DFT results

Ga₂AlAs₃ (gallium aluminum arsenide) [Imm2], biaxially strained by -1% in the (001) plane | PBEsol | volume: 23 Å³/atom
TlAl₂CAs [P4mm], biaxially strained by +3% in the (001) plane | PBEsol | volume: 21 Å³/atom
Ti-Ta-Mo-Al compound Ti₂TaMoAl₁₂ [P4/mmm] | PET-MAD-S 1.6 (machine-learned potential) | volume: 15 Å³/atom
half-Heusler YPtBi, ε_[001] = +0.8%, uniaxial | PBEsol | volume: 25 Å³/atom
SnAsGe₂ [Pmm2], external pressure of 2 GPa | LDA | volume: 20 Å³/atom
hexagonal diamond Si [P63/mmc] | r2SCAN | volume: 20 Å³/atom [measured: Si (Fd-3m): volume 20.02 Å³/atom (300 K, diffraction)]
SnRuAs₂ (tin ruthenium arsenide) [R3m], external pressure of 2 GPa | PBE | volume: 24 Å³/atom
Ga4TeSe2S [P3m1], P3m1 order with 25% unlike pairs | PBE+D3(BJ) | volume: 25 Å³/atom
TaNb₅N₆ (tantalum niobium nitride) [C2/m] | MACE-MPA-0 (machine-learned potential) | volume: 11 Å³/atom
YSc2N3 [P-3m1], +1% uniaxial strain along [0001] | PET-OMat-S+D3(BJ) (machine-learned potential) | volume: 12 Å³/atom
LuGa3O6 [Cm], +1.2% biaxial strain in the (010) plane | SevenNet-0 (machine-learned potential) | volume: 12 Å³/atom
Mn-Fe-Ni compound MnFe₃Ni₄ [I4/mmm] | PBE | volume: 11 Å³/atom
BaSnHf2O6 [Pmm2] | r2SCAN | volume: 14 Å³/atom
Au5Pd3Sn8 [P-3m1], +1.5% biaxial strain in the (0001) plane | PET-MAD-S 1.6 (machine-learned potential) | volume: 22 Å³/atom
HfVC (hafnium vanadium carbide) [P3m1] | r2SCAN | volume: 14 Å³/atom
β-HgS [F-43m] | r2SCAN+SOC | volume: 26 Å³/atom [measured: volume 25.05 Å³/atom (diffraction)]